chalcopyrite CuBSe2 (I-42d), gap: HSE06, wavelength: 589, thickness: 500 | r²SCAN+rVV10 with independent particles and HSE06's gap, at 589 nm | refractive index at 589 nm (for photon energies below the direct gap): 3.071 | birefringence Δn at 589 nm for a photon energy below the direct gap: 0.020
In7AlAs8 (F-43m, no. 216) | r2SCAN | largest principal value of the r2SCAN BTE lattice thermal conductivity tensor at 300 K: 16.67 W m⁻¹ K⁻¹ | r2SCAN gain in phonon thermal conductivity at 300 K with all elements monoisotopic: 0.2 %
Hf4GeN3 (P6_3/mmc, no. 194) | r2SCAN | r2SCAN plasma frequency: 4.58 eV | ρ(300 K) for 8 nm × 8 nm wire from r2SCAN: 44.1 uOhm cm | phonon-limited electrical resistivity at 77 K from the Ziman formula: 5.91 uOhm cm | r2SCAN Drude scattering time τ at 300 K: 6.2 fs | temperature coefficient of the phonon-limited resistivity at 300 K in r2SCAN: 0.388 % per K | resistivity anisotropy ρ_max/ρ_min (r2SCAN): 1.83
BiScO3 (R3c) | r2SCAN | compression modulus: 84 GPa
Y3Cu2Al7 (R-3m, no. 166) | r2SCAN | net spin moment: 0.00 Bohr magnetons per atom
CdZn3Se4 (P-43m), (110) surface | r2SCAN | γ_surf: 0.39 J/m²
BeSO4 (I-4, no. 82) | r²SCAN+rVV10 | calculated bandgap energy: 7.86 eV
TiSBr (Pmmn) | rev-vdW-DF2 | ΔH_f: -1.42 eV atom⁻¹
BiSc3Te2 (R-3m, no. 166) | r²SCAN+D4 | width of the hyperbolic energy window: 0.00 eV | C*: 8 | L*: 61 | red–green coordinate a*: 6 | b*: -5 | lowest plasma energy E_p over electric-field directions: 2.86 eV
rosenhahnite (Ca3Si3O8(OH)2) | Boltzmann equation in r²SCAN | Wigner coherence term as a fraction of the total lattice thermal conductivity at 300 K (r2SCAN, Boltzmann transport): 16.00 % | κ_L,max/κ_L,min (r2SCAN, 300 K): 1.36 | smallest principal value of the lattice thermal conductivity tensor at 300 K calculated with the r²SCAN functional: 3.00 W m⁻¹ K⁻¹ | mode-averaged phonon linewidth normalized by frequency at 300 K with the r2SCAN meta-GGA: 2.0 % | average lattice thermal conductivity at 300 K from the Boltzmann transport equation with r2SCAN: 3.59 W m⁻¹ K⁻¹
cobalt blue (CoAl2O4), transition: Néel | HSE06 fit to orders | T_N^MF (HSE06, energy mapping): 24 K | HSE06 Weiss constant from a fit to ordered spin states: -52 K | HSE06 spin-wave bandwidth from exchange constants fitted to magnetic orderings: 3 meV | magnon velocity from HSE06 energy mapping: 0.3 km/s [experiment: Curie-Weiss temperature = -109 K (by SQUID magnetometry, on a powder)]
Ag2FeSiS4 (Pmn2_1, no. 31) | r2SCAN | compression modulus: 65 GPa